First-principles data

MnIrSn in F-43m by DFT-r2SCAN -> spin magnetic moment of Mn 3.90 Bohr magnetons
γ-CsPbI3, lattice parameters and atomic positions from r2SCAN+rVV10 by DD-RSH-CAM with spin-orbit coupling -> theoretical VBM–CBM gap 1.74 eV
rock salt TiN in Fm-3m by r2SCAN+D4 -> bulk modulus B 301 GPa; vs observed: bulk modulus 318 GPa (rock-salt)
TlSe-type TlInTe2 by AM05 -> cell volume per atom 32.3 A^3/atom; vs observed: volume 32.28 Å³/atom (diffraction)
tetragonal KCuF3 in I4/mcm by revTPSS -> cell volume per atom 13.6 A^3/atom; vs observed: volume 13.48 Å³/atom (diffraction)
CuAl2O4 spinel by DFT (LDA) -> cell volume per atom 9.1 A^3/atom; vs observed: volume 9.33 Å³/atom (diffraction)
MgAgAs-type HfNiSn by B3LYP -> stiffness matrix element C33 235 GPa, stiffness matrix element C44 75.7 GPa, stiffness matrix element C66 75.7 GPa
green phase BaEr2CuO5 by DFT-HSE06 (remark: 4f levels left out) -> theoretical VBM–CBM gap 3.77 eV
A15 Nb3Pb in Pm-3n by revPBE+D3 -> total magnetic moment per atom 0.00 μB/atom
HgIn2S4 in Fd-3m by revPBE -> cell volume per atom 24.7 A^3/atom; vs observed: volume 22.57 Å³/atom (diffraction)
monoclinic LiBO2 by LAK -> theoretical VBM–CBM gap 6.13 eV; vs observed: optical gap 7.56 eV (vacuum-UV transmission cutoff)
K3Nb2AsSe11 in Cc by RPBE (remark: it relaxed far from the starting structure) -> cell length a 15.733 Å, unit-cell edge length b 14.088 Å, lattice parameter c 10.509 Å, β angle 97.85 degrees
YAB (YAl3(BO3)4) in R32 by DFT-r2SCAN -> stiffness matrix element C33 277 GPa, stiffness matrix element C44 76.4 GPa, stiffness matrix element C66 104 GPa; vs observed: C33 270.9 GPa (295 K, ultrasonic pulse-echo), C44 74.9 GPa (295 K, ultrasonic pulse-echo)
clausthalite (PbSe) by r2SCANh -> theoretical minimum direct band gap 0.99 eV; vs observed: smallest direct gap 0.29 eV (rocksalt, 300 K, direct)
Ti3GeC2 in P63/mmc by rVV10 -> cell length a 3.116 Å, lattice parameter c 17.942 Å; vs observed: a = 3.087 Å (powder, X-ray diffraction)
chalcopyrite CdGeP2 in I-42d by DFT-HSE06 -> theoretical VBM–CBM gap 1.67 eV; vs observed: band gap 1.8 eV
2-MnP4, based on the r2SCAN crystal structure by B3LYP -> theoretical minimum direct band gap 2.07 eV; vs observed: MnP4 (monoclinic 8-layer (8L), C2/c): band gap 0.28 eV (single crystal, thermal gap, twice the resistivity activation energy, resistivity vs temperature)
Cs2CO3 in P2_1/c by MS2 -> cell length a 6.161 Å, unit-cell edge length b 10.307 Å, lattice parameter c 8.178 Å, β angle 96.15 degrees
LaB6 in Pm-3m by r2SCAN+D3 -> cell length a 4.138 Å; vs observed: a = 4.157 Å (CaB6 type, single crystal, 298 K, Al-flux grown, X-ray diffraction)
monoclinic Ga2S3 in Cc by HSEsol -> cell volume per atom 21.3 A^3/atom; vs observed: volume 21.34 Å³/atom (294 K, diffraction)
NaNO2 in Imm2 by PBE0 -> bulk modulus B 26 GPa; vs observed: bulk modulus 21.9 GPa (single crystal, diamond-anvil single-crystal XRD)
BiCu3O2(SeO3)2Cl in Pmmn by RPBE -> cell volume per atom 16.9 A^3/atom; vs observed: volume 14.73 Å³/atom (diffraction)
NbI5 in P-1 by MS2 -> enthalpy of formation -0.41 eV per atom; vs observed: NbI5 (phase not stated): formation enthalpy -64.7 kcal/mol (298 K)
Ba2YbTaO6 in Fm-3m by revPBE+D3 -> cell volume per atom 15.0 A^3/atom; vs observed: volume 14.77 Å³/atom (diffraction)
CaC2-type LuC2 in I4/mmm by BEEF-vdW -> enthalpy of formation -0.18 eV per atom; vs observed: formation enthalpy -117 kJ/mol (298 K)
TaCl5 in C2/m by DFT-PBE -> theoretical minimum direct band gap 2.87 eV
matlockite-type BaClF by r2SCAN+D3 -> bulk modulus B 49 GPa; vs observed: bulk modulus 62 GPa
CuSO4·5H2O in P-1, lattice parameters and atomic positions from r2SCAN+rVV10 by CAM-B3LYP -> theoretical VBM–CBM gap 7.95 eV
ordered In0.5Al0.5P in I-42d by revTPSS -> enthalpy of formation -0.38 eV per atom
Al2W3O12 in Pbcn by PBE+U (remark: the highest polar mode's) -> TO phonon frequency at Γ 1016 cm⁻¹
stephanite (Ag5SbS4) by rVV10 -> cell volume per atom 21.9 A^3/atom; vs observed: volume 20.80 Å³/atom (diffraction)
β-CdP2 in P43212, on the r2SCAN+rVV10 structure by DFT-r2SCAN (remark: of the electrons alone, at long wavelengths) -> n 2.99, linear birefringence 0.0918; vs observed: refractive index 3.281 (single crystal, at 632.8 nm, along c, 293 K)